Calculated properties

TiCrC2 in R-3m, (11-20) surface, 8.8 Å film | DFT (r2SCAN) (remark: doubtful) | work function φ 4.39 eV
lutetium nickel borocarbide (100) surface in I4/mmm, no. 139, slab thickness = 6.9 Å | DFT (r2SCAN) | work function φ 4.30 eV
HgSiCSe, neutral Si vacancy in a sheet, under +1.5% of biaxial strain in its plane, 36-atom cell | DFT (PBE) (remark: doubtful) | work function φ 4.45 eV
3R-NbSe2 in R3m, sheet, 3 layers | PBE+D3(BJ) (remark: doubtful: the result may have an error that comes from the set-up or the analysis) | work function φ 5.58 eV; vs measured: NbSe2 (P63/mmc): work function = 5.9 eV
ordered NiGe0.5Si0.5 (100) surface in P21, no. 4, slab thickness = 13.6 Å | DFT (PBE) | work function φ 4.55 eV
PtHfSi2 (100) surface in Pmn21, no. 31, slab thickness = 6.2 Å | AM05 | work function φ 4.25 eV
Pt3Hg in Pm-3m, (111) surface, 9.3 Å film | DFT (r2SCAN) | work function φ 5.16 eV
NiBe, thin (110)-oriented layer, t ≈ 11 Å, outermost Be atoms replaced with Zn | DFT (PBEsol) | work function φ 4.59 eV
ordered BaGe0.5Si0.5, thin (010)-oriented layer, slab thickness of about 8 Å, indexed in the ordered cell, Si atoms nearest the surface replaced with Pb | DFT (PBE) | work function φ 3.11 eV
GaNiTi (10-10) surface in P-62m, no. 189, slab thickness = 11.6 Å | DFT (PBEsol) | work function φ 4.33 eV
TiMoSi2 in Pmn21, (100) surface, 7.9 Å film | DFT (r2SCAN) | work function φ 4.33 eV
W2NbS5Se in Cm, no. 8, freestanding sheet, 2-layer stack | DFT (LDA) (remark: doubtful) | work function φ 5.93 eV
MoTiSi4 (110) surface in F222, no. 22, slab thickness = 8.0 Å | DFT (PBEsol) | work function φ 4.13 eV
ZrGe in Fm-3m, (001) surface, 16.2 Å film | DFT (PBE) | work function φ 4.27 eV
CoAl2 in P-3m1, (11-20) surface, 6.9 Å film | DFT (PBEsol) | work function φ 4.16 eV
Au3In, (100) film, about 7 Å thick, with Li for the outermost Au | DFT (PBEsol) | work function φ 3.53 eV
Cu2Co (110) surface in Fm-3m, no. 225, slab thickness = 5.9 Å | DFT (PBEsol) | work function φ 4.12 eV
anti-Ruddlesden-Popper Sr4Sb2O (100) surface, slab thickness = 12.3 Å | PBE+D4 | work function φ 2.84 eV
PdTiSi2 (010) surface in Pmc21, no. 26, slab thickness = 14.3 Å | DFT (r2SCAN) | work function φ 4.71 eV
Al4TaTi (100) surface in P2/m, no. 10, slab thickness = 18.1 Å | DFT (PBE) | work function φ 4.11 eV
4H-Cu in P63/mmc, (0001) surface, 6.3 Å film | DFT (PBE) | work function φ 4.71 eV; vs measured: Cu (Fm-3m): work function = 4.48 eV (approximate, photoelectric threshold)
W3Ge2Si4 in Fmm2, (010) surface, 13.9 Å film | DFT (PBE) | work function φ 4.33 eV
tetragonal tungsten disilicide (110) surface in I4/mmm, no. 139, slab thickness = 6.8 Å | DFT (LDA) | work function φ 4.45 eV; vs measured: WSi2 (I4/mmm): work function = 4.7 eV (approximate mid-value of reported values)
MoPt2-type VPt2 in Immm, (010) surface, 9.6 Å film | DFT (PBE) | work function φ 4.78 eV
NiB, (001) film, about 9 Å thick, with P for the outermost B | DFT (PBEsol) | work function φ 4.79 eV
D023 HfAl3 in I4/mmm, (100) surface, 9.8 Å film | DFT (LDA) | work function φ 4.47 eV
Pd4Se (001) surface in P-421c, no. 114, slab thickness = 8.5 Å | r2SCAN+rVV10 | work function φ 4.81 eV
ScMg3, thin (111)-oriented layer, film thickness ~8 Å | DFT (PBE) | work function φ 3.75 eV
zirconium diarsenide (001) surface in Pnma, no. 62, slab thickness = 18.2 Å | DFT (PBE) | work function φ 4.28 eV
rutile vanadium dioxide (100) surface, slab thickness = 11.5 Å | DFT (PBE) | work function φ 5.82 eV; vs measured: VO2 (P21/c): work function = 4.81 eV
TiHfN (100) surface in Pmn21, no. 31, slab thickness = 7.8 Å | AM05 | work function φ 2.60 eV
ZrMg (11-20) surface in R-3m, no. 166, slab thickness = 10.6 Å | DFT (PBEsol) | work function φ 3.48 eV